Calculated properties

Compound	Symmetry	Functional	Largest atomic moment [μB]	Magnetisation [T]	Size of the spin polarisation at Fermi level [%]	Lead of parallel spins over the best other order [meV per magnetic atom]	measured
Ni2Sc9Te8	P-3m1, No. 164	r2SCAN	0.27	0.01	16	0.0	-
perovskite LaO3V	Pnma, No. 62	PBE	1.28	0.00	0.0	-33	ordered moment = 1.3 μB (distorted perovskite, for V, neutron scattering)